Simulation summary

At the CHGNet 0.3.0 (machine-learned potential) level, Heusler Ni$_2$CuSn (-3% biaxial strain in the (111) plane) shows a volume per atom of 13.1 A^3/atom. When unstrained Ni2CuSn (Fm-3m) is measured, the volume is 13.05 Å³/atom (diffraction).